At the PBEsol+D3(BJ) level, RbNaS (P4/nmm) (+0.5% uniaxial strain along [001]) shows a ΔE vs. the undeformed cell of 0.033 meV per atom and a uniaxial tensile stress (negative in compression) of 0.148 GPa.
According to GGA-PBEsol, PbZn4S4Te (R3m) has an enthalpy of formation of -0.56 eV atom⁻¹.
Experimentally, MgF2 (P42/mnm) at ambient pressure has a band gap of 12.0 eV. According to DD-r2SCANH, MgF2 (Pa-3) (at 2 GPa) has a calculated electronic band gap of 13.41 eV.
According to r²SCAN, MgZn3S4 (No. 38) has an enthalpy of formation of -1.15 eV atom⁻¹.
At the SG4 level, Rb2I2BrCl3 (No. 160) shows an electron band mass of 0.97 mₑ.
According to r²SCAN, SnSi3 (Cmcm) has a D(E) averaged from about 0.2 eV below to about 0.2 eV above EF of 0.108 states/eV per atom.
At the r2SCAN+D3(BJ)-ATM level, SrCa3Rh4Sn4 (No. 107) shows a cell volume per atom of 23.5 Å³/atom.
According to r²SCAN, MgMoS4 (P2/c) has a mass density of 3.368 g cm⁻³, a mean nearest-neighbour distance of 2.319 Å, an a-axis lattice constant of 5.672 Å, a b-axis length of 7.225 Å, a c lattice constant of 5.980 Å and an interaxial angle β in the conventional cell of 90.04 deg.
According to HSE, Nb2TaIr (No. 131) has an enthalpy of formation of -0.58 eV atom⁻¹.
According to LDA (VWN), PdNi2Al (No. 123) (at 2.5 GPa) has a D(E) averaged from about 0.2 eV below to about 0.2 eV above EF of 1.014 states/eV per atom, an average vF of 2.439 10⁵ m/s, an electron spin polarization in an energy window around EF of -24.52 % and a largest atomic spin magnetic moment of 0.234 μB.
At the PET-OMAD-S (machine-learned potential) level, Cd2Si2P3As (C2) shows an enthalpy of formation of -0.18 eV atom⁻¹.
According to MACE-MPA-0 (machine-learned potential), SrPtGe2 (No. 166) has a Hill-averaged shear modulus GH of 23.75 GPa, a Hill-averaged Young's modulus of 63.80 GPa, an elastic constant C11 of 142.7 GPa, an elastic constant C12 of 76.79 GPa, an elastic constant C13 of 33.01 GPa and an elastic constant C33 of 82.04 GPa.
According to GGA-PBEsol, Sn4Zn2SeTe5 (No. 156) has a mass density of 6.689 g cm⁻³, a mean nearest-neighbour distance of 2.943 Å, an a-axis lattice constant of 4.264 Å, a c lattice constant of 20.85 Å and an average nearest-neighbor distance at the 6-coordinate Zn site of 2.864 Å.
At the HISS level, TiTaRu2 (No. 63) (remark: doubtful: the average over energy may be far from the value at the Fermi level itself, and can even change the other way) shows a D(E) averaged from about 0.2 eV below to about 0.2 eV above EF of 0.388 states/eV per atom.
At the GGA-PBEsol level, Ag2CdGeSe4 (No. 82) (remark: without LO-TO splitting) shows a top zone-centre optical mode of 251 1/cm.
At the TPSS level, Rh3Ir (No. 221) shows a cell volume per atom of 13.9 Å³/atom.
At the HISS level, Cu2Si (No. 166) shows a cell volume per atom of 13.1 Å³/atom.
According to HSE, K2LiScI2Br4 (No. 87) (-1.5% biaxial strain in the (110) plane) has a calculated electronic band gap of 4.09 eV.
At the AM05 level, Mg3Al3Sb3SO2 (Cm) (remark: doubtful: the cell's symmetry or starting geometry may have kept it from a lower structure) shows a D(E) averaged from about 0.4 eV below to about 0.4 eV above EF of 0.102 states/eV per atom.
At the GGA-PBEsol level, SrTiPt2Ga (No. 119) shows an elastic constant C33 of 181.7 GPa, an elastic constant C44 of 33.79 GPa, a νH of 0.387, a vL (polycrystal) of 3.845 km s⁻¹, a vt (polycrystal) of 1.651 km s⁻¹ and a Debye characteristic temperature from elastic data of 205.8 K.
According to PET-OMAD-S (machine-learned potential), CsRb3Br8 (No. 8) has a cell volume per atom of 40.8 Å³/atom.
At the PET-OMat-S (machine-learned potential) level, ScZrSn (I4mm) shows a lowest zone-center optical phonon frequency (negative if imaginary) of 145.7 1/cm.
According to MGGAC, CsRbTeSe (No. 156) has a reciprocal of the direction-averaged inverse hole effective mass of 2.150 mₑ.
In the lab, AgGaS2 (I-42d) shows a volume of 21.15 Å³/atom (diffraction). According to vdW-DF3-opt1, AgGaS2 (No. 156) has a cell volume per atom of 18.6 Å³/atom.
According to HISS, Ba3SrGa4Si4 (No. 187) (-0.75% uniaxial strain along [0001]) has a calculated electronic band gap of 0.00 eV.
At the BEEF-vdW level, Fe2CoGe (No. 123) shows a bulk modulus K of 178 GPa.
According to HSE03, Co2NiAl (No. 123) (-3% uniaxial strain along [110]) has a total magnetic moment per atom of 0.87 μB/atom.
At the DD-r2SCANH+SOC level, Ti4Pt4In2BiSb (No. 82) (+3% uniaxial strain along [110]) shows a calculated min. direct gap of 0.971 eV.
As measured, Pb2BO3Br (P321) has a band gap of 3.33 eV (UV absorption edge). At the DSH level, Pb2BO3Br (P321) shows a calculated min. direct gap of 5.343 eV.
At the GGA-PBEsol level, NaMg2InSe3S (Cm) (remark: doubtful) shows a reciprocal of the direction-averaged inverse hole effective mass of 0.614 mₑ.
According to GGA-PBEsol, MnFeAl2 (No. 225) has a D(E) averaged from about 0.2 eV below to about 0.2 eV above EF of 1.152 states/eV per atom, an average vF of 2.189 10⁵ m/s, an electron spin polarization in an energy window around EF of -83.39 %, an elastic constant C11 of 162.1 GPa, an elastic constant C12 of 173.1 GPa and an elastic constant C44 of 118.2 GPa.
According to Stillinger-Weber (force field), Zn2SSe (No. 122) (+1% biaxial strain in the (110) plane, other dimensions held) (remark: without LO-TO splitting) has a top zone-centre optical mode of 435 1/cm.